DFT results

GW (G0W0@LDA) predicts that BeLiP (P4/nmm) (biaxial ε∥ = +1%, (001) plane) has a computed Eg (direct) of 2.450 eV.
CHGNet 0.3.0+D3(BJ) (machine-learned potential) gives MgAgAs-type SnAuSc (uniaxially strained by +3% along [001], zero transverse strain) a minimum optical phonon frequency ω_min at the Γ point (imaginary modes negative) of 80.75 1/cm.
PBE+D3(BJ) gives elemental phosphorus (P) (Cmce) a volume of 17.6 Å³/atom. As measured, it has a volume of 19.03 Å³/atom (293 K, diffraction).
PBE0 predicts that KRbBrI (P4/mmm) (biaxial ε∥ = +3.6%, (001) plane) has a computed E_gap of 5.57 eV.
rigid-ion Morse (force field) gives cubic perovskite barium titanium oxide (-1.5% axial strain in the [111] direction) a volume of 12.7 Å³/atom. Measurements on unstrained BaTiO3 (Pm-3m) find a volume of 12.86 Å³/atom (diffraction).
MACE-MPA-0 (machine-learned potential) gives In2AuSb2 (Aea2) a minimum optical phonon frequency ω_min at the Γ point (imaginary modes negative) of 26.11 1/cm.
PBEsol gives Ca2SnVO6 (P4/mmm) (remark: doubtful) a net magnetic moment μ of 0.07 Bohr magnetons per atom.
LDA predicts that Fe3Zr2Ge (P6_3/mmc) (biaxial ε∥ = -3.6%, (0001) plane) has a volume of 13.2 Å³/atom.
PBE predicts that FeV4Si (P4/mcc) has a net magnetic moment μ of 0.00 Bohr magnetons per atom.
PBE gives WTi (Pm-3m) (remark: doubtful: it includes the strain energy of another functional's geometry) a formation energy per atom of 0.09 eV/atom.
r²SCAN+rVV10 predicts that Ni8GeSi3 (Imm2) (P = 8 GPa) has a volume of 10.4 Å³/atom.
PBEsol+D3(BJ) predicts that LaKO2 (R-3m) (biaxial ε∥ = +3.6%, (10-10) plane) has a hole eff. mass (directional harmonic avg.) of 1.641 m_0.
r²SCAN gives Sn2SiGe7C10 (C2) (+2.25% shear deformation between [100] and [001]) a hole eff. mass (directional harmonic avg.) of 0.362 m_0.
HSE06@PBE predicts that AlGaN2 (P3m1) (+2% axial strain in the [1-100] direction) has a computed E_gap of 3.74 eV.
MACE-MPA-0+D3(BJ) (machine-learned potential) gives zinc tin trioxide (ZnSnO3) (P2/c) (remark: without LO-TO splitting) an ω_max(Γ) of 631 1/cm.
PET-OMat-S (machine-learned potential) predicts that Cu4WTi (F-43m) has a formation energy per atom of 0.18 eV/atom.
HSE06 gives AlFeLa2O6 (Fm-3m) (P = 7.5 GPa) (remark: doubtful: the step to a band edge, which was taken from another method's bands, may not hold here) a computed E_gap of 2.05 eV.
LDA gives Zn7MgO8 (Pm) (-0.8% axial strain in the [010] direction) a hole eff. mass (directional harmonic avg.) of 0.558 m_0.
GFN1-xTB (tight binding) gives Mo2W2S3Se5 (Pm) (biaxial ε∥ = +2.4%, (001) plane) an effective mass of electrons of 0.78 m_0.
r²SCAN gives PbHgSTe (R3m) a computed Eg (direct) of 0.576 eV.
PBEsol predicts that Co3Pd (C2/m) (-0.75% biaxial strain in the (001) plane) has a near-Fermi-level density of states (DOS, window half-width ≈ 0.2 eV) of 1.008 states/eV per atom, a spin polarisation in the vicinity of the Fermi level of -72.29 % and a highest spin magnetic moment among all atomic sites of 1.725 μ_B.
PBE+D3(BJ) predicts that Li2ClF (P4/mmm) (+3% axial strain in the [100] direction) (remark: doubtful; without LO-TO splitting) has an ω_max(Γ) of 543 1/cm.
r²SCAN predicts that MnCoPd2 (Pmmm) has a net magnetic moment μ of 1.68 Bohr magnetons per atom.
SevenNet-l3i5 (machine-learned potential) predicts that Cu2NCl (P-4m2) (remark: doubtful: it relaxed to a cell whose proportions differ from the given one's by over 8%) has a formation energy per atom of 0.29 eV/atom.
PBEsol predicts that Al5Cu6 (C2/c) (biaxial ε∥ = +1%, (001) plane) has a near-Fermi-level density of states (DOS, window half-width ≈ 0.4 eV) of 0.338 states/eV per atom, a strain energy of 1.252 meV atom⁻¹ and an average in-plane normal stress (+ tensile, − compressive) of 1.455 GPa.
PBE gives TiWMoHfO8 (Pmmm) (remark: doubtful: the average over energy may be far from the value at the Fermi level itself, and can even change the other way) a near-Fermi-level density of states (DOS, window half-width ≈ 0.4 eV) of 0.481 states/eV per atom.
LAK gives PbHg2P2 (P-4m2) (P = 3 GPa) a near-Fermi-level density of states (DOS, window half-width ≈ 0.2 eV) of 0.383 states/eV per atom.
PBE0@PBE gives GaAlSb2 (R3m) (-4.5% uniaxial strain along [11-20]) a computed E_gap of 1.38 eV.
LDA predicts that Mn4Ni3Pd (Im-3m) (+3% biaxial strain in the (111) plane) has a near-Fermi-level density of states (DOS, window half-width ≈ 0.4 eV) of 0.863 states/eV per atom, a highest spin magnetic moment among all atomic sites of 3.177 μ_B and an average in-plane normal stress (+ tensile, − compressive) of 10.61 GPa.
PBEsol gives niobia (Nb2O5) (Pmmn) (-1% axial strain in the [001] direction) a strain energy of 1.039 meV atom⁻¹ and a uniaxial stress (+ tensile, − compressive) of -2.536 GPa.
AM05 gives Pb4IBr7 (Cm) a formation energy per atom of -0.98 eV/atom.
r²SCAN predicts that Ti2WNbO8 (Cm) has a Nb-site bond length averaged over the 6 nearest neighbours of 2.051 Å.